Benchmark for CaPt5 (P6/mmm)

Lattice constant c: calculated: GGA-PBE 4.421 Å; GGA-PBEsol 4.375 Å; r²SCAN 4.388 Å | experiment: 4.368 Å
Lattice constant a: calculated: GGA-PBE 5.385 Å; r²SCAN 5.358 Å; GGA-PBEsol 5.313 Å | experiment: 5.322 Å